DFT results

B5N4As in Imm2 by GFN1-xTB (tight binding) => bulk modulus 297 GPa
Ta3WCo2 in Fmm2 by HSE06 => bulk modulus 261 GPa
MgK2ZnH2F4 in I4/mmm by PBEsol => bulk modulus 42 GPa
CoGaGe in F-43m by PBEsol => bulk modulus 140 GPa
PtAu2In in P4/mmm by PBEsol => bulk modulus 172 GPa
Lu2Sc3In2N7 in R3m by PBEsol => bulk modulus 195 GPa
CuAu-ordered InCuS2 in P-4m2 by optB88-vdW => bulk modulus 65 GPa; vs experiment: InCuS2 (I-42d): bulk modulus 75 GPa
HfZr2S2Se2Te2 in Cm by rVV10 => bulk modulus 30 GPa
TaRu2Cu in Fm-3m by BEEF-vdW => bulk modulus 222 GPa
Ga4AlP5 in I-4m2 by PET-OMAD-S (machine-learned potential) => bulk modulus 79 GPa
GaAl5P6 in C222 by r²SCAN => bulk modulus 91 GPa
RbBrCl2 in R-3m by HSE06 => bulk modulus 10 GPa
TiNb7 in P4/mmm by HSE06 => bulk modulus 170 GPa
LaAlSe2 in P21 by PBEsol => bulk modulus 54 GPa
Zr5MoN6 in P-3m1 by PBEsol => bulk modulus 281 GPa
MgVI4 in R-3m by PET-OMat-S+D3(BJ) (machine-learned potential) => bulk modulus 20 GPa
ZnZrNi2 in P4/mmm by HSE06 => bulk modulus 137 GPa
Zn5NiO6 in C2/m by rigid-ion Morse (force field) => bulk modulus 191 GPa
RbLi2As in R-3m by PET-MAD-S 1.6 (machine-learned potential) => bulk modulus 20 GPa
HfPdNi2Ge2 in P4mm by PBEsol => bulk modulus 165 GPa
Rb2SrIn in P4/mmm by rev-vdW-DF2 => bulk modulus 7 GPa
MgAl2GeO6 in R3 by SevenNet-0+D3(BJ) (machine-learned potential) => bulk modulus 207 GPa
Ba6Sr2CaZn3 in Cmm2 by PET-OMAD-S (machine-learned potential) => bulk modulus 13 GPa
ScTi7 in P-6m2 by PET-OMAD-S (machine-learned potential) => bulk modulus 98 GPa
Mg2Hg2Se3Te in P3m1 by PBEsol => bulk modulus 45 GPa
Zr2MoTiSi4 in Pm by PBEsol => bulk modulus 166 GPa
Zn4STe3 in P3m1 by optB88-vdW => bulk modulus 48 GPa
MgPtPdGe in Pmmm by PBEsol => bulk modulus 148 GPa
Zr2CN4 in P-3m1 by PET-OMAD-S (machine-learned potential) => bulk modulus 166 GPa
RbLiI2 in Cmcm by HSE06 => bulk modulus 12 GPa
Hf3TiGa4Sb4 in I4mm by PET-OMat-S (machine-learned potential) => bulk modulus 82 GPa
AlB2-type ScZn2 by SevenNet-0 (machine-learned potential) => bulk modulus 84 GPa